crystal	space group	system	theory	remark	result	experimental value
monoclinic NbOI2	C2	-3% uniaxial strain along [001], other dimensions held	PBE0@PBE	-	calculated energy band gap 2.28 eV	NbOI2 (C2): optical gap = 1.74 eV (nanostructure, 100 nm, optical absorption)
AuCuSn	I4/mmm	-	PBEsol+D3(BJ)	-	DOS within ~0.2 eV of EF 0.273 states/eV per atom	-
InTe	-	two-dimensional structure, on the lattice of InSe	GGA-PBEsol	-	electron affinity χ 3.68 eV	-
tetragonal AlPO4	I-4	-0.75% biaxial strain in the (001) plane	LDA	without LO-TO splitting	ω_max(Γ) 1088 1/cm	-
monoclinic ordered NiGe0.5Si0.5	P21	-1.6% biaxial strain in the (001) plane	PET-OMat-S (machine-learned potential)	-	E_strained − E_unstrained 1.707 meV per atom; avg. in-plane stress (+ = tension) -1.241 GPa	-
rhombohedral InBP2	R3m	-	r²SCAN	-	heat of formation 0.07 eV atom⁻¹	-
trigonal AuSbSn2	P-3m1	-	GGA-PBEsol	doubtful	average electron speed at the Fermi level 9.673 10⁵ m/s	-
monoclinic AuInS3	Cc	+1.5% biaxial strain in the (001) plane	LDA	-	conduction-band effective mass 0.73 m0	-
rhombohedral Nb2CSi	R-3m	-	LAK	-	average volume per atom 14.7 Å3/atom	-
orthorhombic WNbCSi	Pmm2	-	GGA-PBEsol	-	average volume per atom 13.4 Å3/atom	-
monoclinic NiIrRu2	P2/m	at 20 GPa	LAK	-	average volume per atom 12.7 Å3/atom	-
orthorhombic ZrCoRbF7	Cmcm	-	PBE+U	-	magnetic moment 0.30 Bohr magnetons per atom	-
trigonal Al2GaAs3	P3m1	-	r²SCAN	without LO-TO splitting	ω_max(Γ) 378 1/cm	-
antiperovskite SnSr3O	Pm-3m	-3% uniaxial strain along [110]	r²SCAN	-	E_strained − E_unstrained 7.778 meV per atom; σ (uniaxial, tension positive) -3.034 GPa	-
tetragonal Pb2RbCsBr6	P4/mmm	-	GGA-PBE	-	conduction-band effective mass 0.23 m0	-
Mo3S5Te	-	two-dimensional structure	HSE06@PBE	doubtful	electron affinity χ 3.25 eV	-
ZrTi2N3	P-3m1	+3% biaxial strain in the (0001) plane, other dimensions held	GGA-PBEsol	-	DOS within ~0.2 eV of EF 0.391 states/eV per atom; E_strained − E_unstrained 33.64 meV per atom; avg. in-plane stress (+ = tension) 16.87 GPa	-
zincblende ZnO	-	-	GGA-PBEsol	-	Hill shear modulus 39.56 GPa; E_Hill 108.8 GPa; elastic constant C11 170.6 GPa; elastic constant C12 132.4 GPa; elastic constant C44 64.16 GPa	ZnO (P63mc): shear modulus = 45.6 GPa (ceramic, pore-free); ZnO (wurtzite, P63mc): Young's modulus = 126 GPa (single crystal, average computed from measured stiffnesses)
tetragonal SnPbO3	I4/m	-1% biaxial strain in the (001) plane	SevenNet-l3i5 (machine-learned potential)	-	E_strained − E_unstrained 0.603 meV per atom; avg. in-plane stress (+ = tension) -0.546 GPa	-
monoclinic ordered Ge0.25Si0.75O2	C2	-0.5% uniaxial strain along [010]	GGA-PBEsol	-	average volume per atom 14.7 Å3/atom	-
tetragonal AgInO	P4/mmm	on the lattice of InNaO	AM05	-	DOS within ~0.2 eV of EF 0.239 states/eV per atom; average electron speed at the Fermi level 5.738 10⁵ m/s	-
hexagonal AlAg	P-6m2	+2.4% uniaxial strain along [0001]	GGA-PBE	without LO-TO splitting	ω_max(Γ) 233 1/cm	-
tetragonal SnTiBa2O6	P4/mmm	-0.8% biaxial strain in the (100) plane	r²SCAN	-	calculated energy band gap 2.26 eV	-
hexagonal PdFe	P63/mmc	-	MEAM (force field)	-	average volume per atom 13.6 Å3/atom	-